First-principles data

Task: estimate the GGA-PBE result for trigonal LiNa2F3 (P-3m1) ((0001) biaxial strain, ε = +1%).
Answer: calculated energy band gap 6.49 eV

Q: What does rev-vdW-DF2 give for hexagonal WNbTe4 (P-6m2) (uniaxial [1-100] strain of +3%)?
A: The D(E) averaged from about 0.2 eV below to about 0.2 eV above E_F is 0.568 states/eV per atom, the strain-induced change in total energy is 6.955 meV/atom and the uniaxial tensile stress (negative in compression) is 2.938 GPa.

Q: What does PBE+D3(BJ) give for orthorhombic Mo3NbS8 (Imm2)?
A: The V/N is 17.5 Å³/atom.

Q: What does GGA-PBE give for orthorhombic CoRu2Sc3Ge3 (Amm2)?
A: The largest local spin magnetic moment μ_spin is 0.000 μB.

Task: estimate the SevenNet-l3i5 (machine-learned potential) result for trigonal TaHfC (P3m1) (remark: doubtful: the cell is unstable against strain in DFT).
Answer: elastic constant C44 65.55 GPa, Voigt-Reuss-Hill Poisson ratio ν_VRH 0.324, longitudinal sound velocity v_l (polycrystalline) 4.732 km/s, transverse acoustic velocity v_T in polycrystalline form 2.416 km/s and elastic-constant Debye temperature T_D 325.6 K

Task: estimate the DFT-LDA result for triclinic TiSi2GeO8 (P-1).
Answer: reciprocal of the direction-averaged inverse hole effective mass 1.476 mₑ

Task: estimate the HSE03 result for SnPtSe4 (P-3m1).
Answer: calculated energy band gap 0.00 eV

Task: estimate the SevenNet-l3i5+D3(BJ) (machine-learned potential) result for rhombohedral AgLi3Br4 (R-3m).
Answer: V/N 20.8 Å³/atom

Q: What does PET-OMAD-S (machine-learned potential) give for orthorhombic ordered AlP0.5As0.5 (Pmn2_1) ((001) biaxial strain, ε = +1.6%)?
A: The strain-induced change in total energy is 5.536 meV/atom and the mean in-plane stress (negative in compression) is 2.508 GPa.

Task: estimate the GGA-PBEsol result for WMo4C5 (Amm2) (+1.6% biaxial strain in the (001) plane).
Answer: unit-cell edge length a 2.855 Å, cell length b 14.70 Å, lattice parameter c 4.962 Å, ρ_calc 10.01 g/cm3, average nearest-neighbour interatomic distance 2.191 Å and shortest center-to-vertex distance in the W coordination polyhedron 2.188 Å

Q: What does GGA-PBEsol give for wurtzite LiCl (+3% [0001]/[11-20] shear strain) (remark: without LO-TO splitting)?
A: The top zone-centre optical mode is 374 1/cm.
In experiments on LiCl (Fm-3m), the highest zone-centre phonon is 201 cm⁻¹ (film, far-infrared transmission).

Task: estimate the PBE+D4 result for Na3As-type Rb3As (P6_3/mmc).
Answer: V/N 44.9 Å³/atom

Q: What does DFT-LDA give for rock-salt CrC?
A: The D(E) averaged from about 0.4 eV below to about 0.4 eV above E_F is 1.006 states/eV per atom.

Task: estimate the GGA-PBEsol result for trigonal CrMo7N8 (P3m1) ((0001) biaxial strain, ε = +1.2%).
Answer: out-of-plane strain normal to (0001) -0.760 %

Task: estimate the GGA-PBEsol result for rhombohedral Mg2AsI (R3m) (ε = +3% along [11-20], all other strain components zero).
Answer: average nearest-neighbour interatomic distance 2.620 Å, shortest center-to-vertex distance in the I coordination polyhedron 2.945 Å and longest center-to-vertex distance in the I coordination polyhedron 3.336 Å

Q: What does GFN1-xTB (tight binding) give for trigonal SnSi5C6 (P3m1) (uniaxial [0001] strain of +0.8%)?
A: The reciprocal of the direction-averaged inverse hole effective mass is 1.187 mₑ, the strain-induced change in total energy is 0.920 meV/atom and the uniaxial tensile stress (negative in compression) is 3.163 GPa.

Q: What does GGA-PBEsol give for orthorhombic PbSnGe2 (Pmn2_1)?
A: The V/N is 30.1 Å³/atom.

Q: What does GGA-PBEsol give for GaAlNAs (P3m1) (-1.2% uniaxial strain along [11-20])?
A: The unit-cell edge length a is 3.523 Å, the lattice parameter c is 5.996 Å, the ρ_calc is 4.825 g/cm3, the average nearest-neighbour interatomic distance is 2.079 Å, the shortest center-to-vertex distance in the Ga coordination polyhedron is 1.969 Å and the longest center-to-vertex distance in the Ga coordination polyhedron is 1.969 Å.

Q: What does GGA-PBE give for rhombohedral B2NP (R3m) ((0001) biaxial strain, ε = +2%)?
A: The V/N is 9.2 Å³/atom.

Q: What does PET-MAD-S 1.6 (machine-learned potential) give for PdPtSbNa (P3m1)?
A: The elastic constant C44 is 29.37 GPa and the Voigt-Reuss-Hill Poisson ratio ν_VRH is 0.407.

Q: What does rigid-ion Morse (force field) give for cuprite (Cu2O) ((111) biaxial strain, ε = +1.2%) (remark: without LO-TO splitting)?
A: The top zone-centre optical mode is 691 1/cm.
In the lab, unstrained Cu2O (cuprite, Pn-3m) shows a highest zone-centre phonon of 605 cm⁻¹ (single crystal, infrared reflectance with Kramers-Kronig transformation).

Task: estimate the GGA-PBEsol result for rhombohedral Sn2Au3Ni3 (R-3m).
Answer: V/N 15.8 Å³/atom

Q: What does GGA-PBEsol give for hexagonal TaTiSi2 (P-6m2)?
A: The lowest zone-centre optic mode frequency (negative when imaginary) is 135.1 1/cm.

Q: What does GGA-PBEsol give for alpha-Cr2O3 ((0001) biaxial strain, ε = -2%)?
A: The largest local spin magnetic moment μ_spin is 2.369 μB, the strain-induced change in total energy is 5.903 meV/atom and the mean in-plane stress (negative in compression) is -4.787 GPa.
In experiments on unstrained Cr2O3 (corundum, R-3c), the ordered moment is 2.8 μB (for Cr, neutron diffraction).